Computed values

ordered Ta<sub>0.25</sub>Nb<sub>0.75</sub>C (space group Imm2)
functional: DFT (r2SCAN)
theoretical density: 9.096 g/cm^3
average nearest-neighbor distance: 2.265 Å
a: 3.055 Å
cell length b: 11.46 Å
cell parameter along the c axis: 5.297 Å
mean distance d<sub>avg</sub> of the 6 nearest atoms from the C site: 2.273 Å

SnSi<sub>5</sub>C<sub>6</sub> (space group P3m1)
functional: MACE-MPA-0 (machine-learned potential)
polycrystalline shear modulus in the Voigt-Reuss-Hill approximation: 131.3 GPa
Young's modulus (Voigt–Reuss–Hill average): 322.0 GPa
elastic constant C<sub>11</sub>: 389.4 GPa
elastic constant C<sub>12</sub>: 116.3 GPa
elastic constant C<sub>13</sub>: 77.35 GPa
elastic constant C<sub>33</sub>: 445.6 GPa

Sr<sub>2</sub>Ag<sub>2</sub>AsBi (space group P-6m2)
functional: DFT (PBEsol)
remark: doubtful
density of states within about 0.2 eV of the Fermi energy: 0.059 states/eV per atom

beta-indium(II) selenide
functional: PET-OMat-S+D3(BJ) (machine-learned potential)
bulk modulus K: 28 GPa
experimental value: InSe (3-layer polytype, R3m): bulk modulus = 24 GPa (single crystal, single-crystal X-ray diffraction under pressure)